First-principles data

PBE predicts that C14 ScOs2 has a formation energy of -0.38 eV/atom. optB88-vdW gives kamiokite (Fe2Mo3O8) a formation energy of -1.88 eV/atom. PBEsol gives rock-salt RbF (remark: without LO-TO splitting) a highest zone-center phonon frequency of 147 cm-1. Experimentally, it has a highest zone-centre phonon of 156 cm⁻¹ (far-infrared reflection). r2SCANh gives body-centered cubic Ta a lattice constant a of 3.300 Å. When Ta (Im-3m) is measured, a = 3.303 Å (bcc, bulk). LDA gives hexagonal Gd5Si3 [No. 193] a volume of 23.5 Å³/atom. When it is measured, the volume is 25.19 Å³/atom (diffraction). PBE+D3 gives CuSO4·5H2O [P-1] a spin moment of Cu of 0.69 μB. RPBE predicts that zinc-blende GaSb [F-43m] has an isotropic shear modulus of 28.1 GPa, an isotropic Young's modulus of 68.3 GPa, an isotropic Poisson's ratio of 0.216, an elastic constant C11 of 67.0 GPa, an elastic constant C12 of 26.7 GPa and an elastic constant C13 of 26.7 GPa. As measured, GaSb (F-43m) has a shear modulus of 34.2 GPa (isotropic average of measured elastic constants), a Young's modulus of 85 GPa (polycrystal, 298 K), a Poisson's ratio of 0.31 (zincblende), a C11 of 88.5 GPa (ZnS type, single crystal, adiabatic) and a C12 of 40 GPa. PBEsol gives tetragonal Na3SbS4 [No. 114] a lattice constant a of 7.089 Å and a lattice constant c of 7.208 Å. Measurements on it find a = 7.165, c = 7.29 Å (diffraction). rev-vdW-DF2 predicts that cubic FeO [No. 225] (remark: in its own antiferromagnetic order) has a net magnetic moment of 0.00 μB/atom. r²SCAN predicts that matlockite-type BiOCl has a cohesive energy of 3.56 eV per atom. B3LYP predicts that rhombohedral CdCl2 [No. 166] (remark: it relaxed far from the starting structure; the highest of several in any direction) has a LO phonon at Γ of 222 cm⁻¹. PET-MAD (a learned potential that was trained on r2SCAN), at its own relaxed structure and not DFT's predicts that fluorite-type SrCl2 has a formation energy of -2.87 eV/atom. When it is measured, the formation enthalpy is -828.4 kJ/mol (298 K). r2SCAN+U, with HSE06's ε∞ gives cubic perovskite RbMnF3 a static dielectric constant of 7.9. When it is measured, the static permittivity is 7.1 (single crystal, infrared reflectivity at room temperature). MS2 predicts that orthorhombic Ba2HgS5 [No. 62] has a lattice constant a of 12.201 Å, a lattice constant b of 8.720 Å and a lattice constant c of 8.402 Å. Measurements on it find a = 12.19, b = 8.677, c = 8.371 Å (293 K, diffraction, on the paper's own axes). r2SCAN0 predicts that monoclinic GaTe [No. 12] (remark: of the electrons alone, at long wavelengths) has a refractive index of 2.64 and a birefringence of 0.521. PBE0 predicts that SmNbO4 [C2/c] has a volume of 12.9 Å³/atom. HSE06+D3 gives Tl2S [R3] a volume of 27.7 Å³/atom. Experiment gives Tl2S (R3) a volume of 28.71 Å³/atom (diffraction). r2SCAN+D4 gives orthorhombic SbSeI [No. 62] a lattice constant a of 8.915 Å, a lattice constant b of 4.149 Å and a lattice constant c of 10.544 Å. When it is measured, a = 8.698, b = 4.127, c = 10.412 Å (structure determination, on the paper's own axes). PET-MAD (a learned potential that was trained on r2SCAN), at its own relaxed structure and not DFT's gives cubic CaTiO3 a formation energy of -3.40 eV/atom. As measured, CaTiO3 (Pnma) has a formation enthalpy of -1660.6 kJ/mol, or -3.4422 eV/atom (298 K). B3LYP gives orthorhombic TlTiO(PO4) [No. 33] a static dielectric constant of 21.5. vdW-DF-cx predicts that fluorite ThO2 has an isotropic shear modulus of 93.7 GPa, an isotropic Young's modulus of 243 GPa, an isotropic Poisson's ratio of 0.298, an elastic constant C11 of 365 GPa, an elastic constant C12 of 119 GPa and an elastic constant C13 of 119 GPa. Measurements on it find a shear modulus of 95 GPa (typical, dense ceramic), a Young's modulus of 249.7 GPa (single crystal, 298 K, Voigt-Reuss-Hill average of ultrasonic single-crystal constants), a Poisson's ratio of 0.297 (polycrystal, 298 K, resonance), a C11 of 367 GPa (fluorite, single crystal) and a C12 of 106 GPa (fluorite, single crystal, 300 K, ultrasonic pulse-echo). LAK predicts that B1 KI has a lattice constant a of 7.049 Å. Experiment gives KI (Fm-3m) a = 7.05 Å (298 K). r²SCAN predicts that B31 NiSi has a bulk modulus of 181 GPa. In the lab, it shows a bulk modulus of 165 GPa (powder, 300 K, synchrotron X-ray diffraction in a diamond anvil cell). MS2 gives rock-salt AgF [Fm-3m] (remark: the same as without the splitting, since it is a metal in MS2) a highest phonon at Γ with LO-TO splitting of 187 cm⁻¹. Experiment gives it a zone-centre LO phonon of 9.6 THz (NaCl structure).